Calculated properties

Compound  Symmetry  System  experiment  Theory  Remark  Result
Sc₂YAl₃N₆  P3m1, No. 156  -  -  PBEsol  -  E_form -1.52 eV atom⁻¹
LaCu₄Ag₂  I4/mmm, No. 139  -  -  r2SCAN  -  E_form -0.06 eV atom⁻¹
Ta₂O₅  Pmmn, No. 59  pressurized to 5 GPa  Ta2O5 (Amm2) at ambient pressure: band gap = 4.0 eV (powder, diffuse reflectance)  HSE06  -  calculated minimum direct band gap 4.235 eV
CaO  P63/mmc  -0.75% biaxial strain in the (0001) plane  unstrained CaO (NaCl structure, Fm-3m): smallest direct gap = 6.88 eV (2 K, at X)  WC  -  calculated minimum direct band gap 3.483 eV
CrAu₅  P2/m, No. 10  -  -  PBEsol  not the ground state; doubtful: it relaxed to a cell whose proportions differ from the given one's by over 8%; without LO-TO splitting  highest phonon wavenumber at q = 0 (without LO–TO splitting) 188 cm⁻¹
In₄S₃  R3̄m, No. 166  -  -  HSE06  -  calculated bandgap 0.00 eV
CuGa₃Sb₂Te₂  P4̄m2, No. 115  -  -  PBEsol  -  second-order elastic constant C44 36.44 GPa; ν_H 0.278; polycrystalline longitudinal sound velocity 3.959 km s⁻¹; transverse elastic wave velocity in the polycrystal 2.196 km s⁻¹; Debye temperature from elastic constants 240.8 K
HfPdGe  F4̄3m, No. 216  -  -  AM05  -  hole conductivity effective mass (directional harmonic mean) 0.449 m₀; shear modulus (VRH average) 61.00 GPa; Young's modulus E in the Hill approximation 161.3 GPa; second-order elastic constant C11 204.0 GPa; second-order elastic constant C12 124.4 GPa
TiPdRhGa  I4̄m2, No. 119  -  -  SOGGA  -  E_form -0.81 eV atom⁻¹
MnFeZn₄  P4/mmm, No. 123  -  -  PBEsol+SOC  -  D(E) averaged from about 0.2 eV below to about 0.2 eV above E_F 0.472 states/eV per atom; largest atomic spin magnetic moment 2.622 Bohr magnetons; maximum absolute site-resolved orbital moment m_orb 0.060 Bohr magnetons
Rb2Ag2SeTe  P-6m2  -3% biaxial strain in the (10-10) plane, other dimensions held  -  r2SCAN  -  lowest ω_opt(Γ) (< 0 if imaginary) 43.97 cm⁻¹
SrAlGaB₂O₇  R3, No. 146  -  -  HSE06  -  calculated bandgap 6.11 eV
MnTiF₆  Fm3̄m, No. 225  +1% [111] uniaxial strain  -  PBEsol+DMFT  -  largest long-lived d-shell local moment in the paramagnetic state 4.906 Bohr magnetons; maximum instantaneous local moment of a d shell 4.915 Bohr magnetons
Ga₃P₂Sb  Cm, No. 8  -  -  r2SCAN  -  lattice parameter a 17.49 Å; lattice constant b 4.016 Å; lattice constant c 8.050 Å; D_calc 4.745 g/cc; ⟨d_NN⟩ 2.405 Å; angle between the a and c axes of the conventional cell 103.4 degrees
SrGe₂Bi  P4/mmm, No. 123  -  -  HSE06  -  E_form -0.14 eV atom⁻¹
Sc₂InGaN₄  P2/m, No. 10  under biaxial strain of +2.4% in the (001) plane  -  PBEsol  -  strain energy E_s 16.84 meV per atom; mean biaxial stress (tension positive) 10.09 GPa
SrVO₂  R3̄m, No. 166  -  -  CHGNet 0.3.0 (machine-learned potential)  not the ground state  lowest ω_opt(Γ) (< 0 if imaginary) 112.3 cm⁻¹
Ta₆CN₂  P312, No. 149  -  -  LDA  -  calculated bandgap 0.00 eV
NbNi₃  Pmmn, No. 59  -  a = 4.25, b = 5.11, c = 4.54 Å (diffraction, on the paper's own axes)  r2SCAN  -  lattice parameter a 4.215 Å; lattice constant b 5.065 Å; lattice constant c 4.511 Å; D_calc 9.276 g/cc; ⟨d_NN⟩ 2.503 Å; shortest Ni–X distance (X in the first shell) 2.492 Å
MnRh₂Sn  I4/mmm, No. 139  -  -  r2SCAN  -  calculated bandgap 0.00 eV
Sr₂STe  R3̄m, No. 166  -  -  PET-OMAD-S (machine-learned potential)  -  shear modulus (VRH average) 27.01 GPa; Young's modulus E in the Hill approximation 67.40 GPa; second-order elastic constant C11 76.74 GPa; second-order elastic constant C12 24.44 GPa; second-order elastic constant C13 31.38 GPa; second-order elastic constant C33 72.86 GPa
Y₂CoPtB  P4/mmm, No. 123  +3% biaxial strain in (110), no Poisson relaxation  -  PBEsol  -  D(E) averaged from about 0.2 eV below to about 0.2 eV above E_F 0.684 states/eV per atom; strain energy E_s 26.98 meV per atom; mean biaxial stress (tension positive) 7.522 GPa
Cu₂TiS₃  C2/m, No. 12  -  -  HISS+SOC  -  calculated minimum direct band gap 1.723 eV
Au₂BrI  P4̄2₁m, No. 113  +1% [110] uniaxial strain  -  PET-MAD-S 1.6+D3(BJ) (machine-learned potential)  without LO-TO splitting  highest phonon wavenumber at q = 0 (without LO–TO splitting) 229 cm⁻¹